Computed values

According to DFT-r2SCAN, Ta3Ga2 (space group P4/mbm) has a volume of 16 Å³/atom.
According to DFT-r2SCAN, BaMg₃Si₄O₁₂ (space group #5) has a volume of 12 Å³/atom.
According to r2SCAN+rVV10, Zn₅TeSe₄ (space group #160) has a volume of 24 Å³/atom.
When CaMoO3 (Pnma) is measured, the volume is 11.84 Å³/atom (diffraction). At the DFT-r2SCAN level, perovskite CaMoO₃ shows a volume of 12 Å³/atom.
At the r2SCAN+rVV10 level, Ag₂GeSeS₂ (space group #36) shows a volume of 23 Å³/atom.
According to DFT-r2SCAN, SrLaAu₃ (space group #63) has a volume of 26 Å³/atom.
At the r2SCAN+rVV10 level, DyIrGe₂ (space group #71) shows a volume of 19 Å³/atom.
At the DFT-r2SCAN level, CaCo₂Ge₂ (space group #139) shows a volume of 16 Å³/atom.
According to DFT-r2SCAN, V₃In₂C (space group #213) has a volume of 14 Å³/atom.
At the DFT-r2SCAN level, NaFe2GeN (space group Cmcm) shows a volume of 14 Å³/atom.
At the DFT-HSE06 level, HgCd₂Te₃ (space group #9) shows a volume of 35 Å³/atom.
At the DFT-r2SCAN level, MgInGaO4 (space group Imma) shows a volume of 11 Å³/atom.
According to r2SCAN+rVV10, Au2GeSeS2 (space group Cmc21) has a volume of 24 Å³/atom.
At the r2SCAN+U level, K3FeAs2O6 (space group P-3m1) shows a volume of 16 Å³/atom.
According to DFT-r2SCAN, Fe₁₄GaGe (space group #65) has a volume of 12 Å³/atom.
At the DFT-r2SCAN level, CaCo2B2 (space group I4/mmm) shows a volume of 12 Å³/atom.
At the DFT-r2SCAN level, Heusler Au₂MnAl shows a volume of 16 Å³/atom.
According to DFT-r2SCAN, LiNbO3-type FeGaO3 (space group R3c) has a volume of 10 Å³/atom.
At the DFT-r2SCAN level, Hf₄CN₃ (space group #166) shows a volume of 12 Å³/atom.
At the r2SCANh level, SrCu2O2 (space group I41/amd) shows a volume of 15 Å³/atom.
According to r2SCAN+rVV10, Cu₂SnSeS₂ (space group #36) has a volume of 21 Å³/atom.
At the DFT-r2SCAN level, Ti₃GeN₂ (space group #194) shows a volume of 12 Å³/atom.
At the DFT-HSE06 level, SrLa₂Y₂O₇ (space group #136) shows a volume of 16 Å³/atom.
In the lab, IrSi (Pnma) shows a volume of 13.99 Å³/atom (diffraction). According to DFT-r2SCAN, orthorhombic IrSi has a volume of 14 Å³/atom.
According to DFT-r2SCAN, Fe8Si (space group I4/mmm) has a volume of 12 Å³/atom.
Experimentally, Y2Ti2O7 (Fd-3m) has a volume of 11.70 Å³/atom (293 K, diffraction). At the DFT-r2SCAN level, pyrochlore Y₂Ti₂O₇ (space group #227) shows a volume of 12 Å³/atom.
At the DFT-r2SCAN level, TaMo₇ (space group #71) shows a volume of 16 Å³/atom.
According to DFT-r2SCAN, ZnAlSbTe (space group #160) has a volume of 29 Å³/atom.
At the DFT-r2SCAN level, Ho₂NiSi (space group #11) shows a volume of 21 Å³/atom.
At the r2SCAN+rVV10 level, MgCoNi (space group Amm2) shows a volume of 13 Å³/atom.
According to DFT-PBEsol, Cr₃P (space group #82) has a volume of 11 Å³/atom.
Measurements on CuC2H3PO3·H2O (P21/c) find a volume of 10.57 Å³/atom (293 K, diffraction). According to r2SCAN+U+rVV10, CuC₂H₃PO₃·H₂O (space group #14) has a volume of 10 Å³/atom.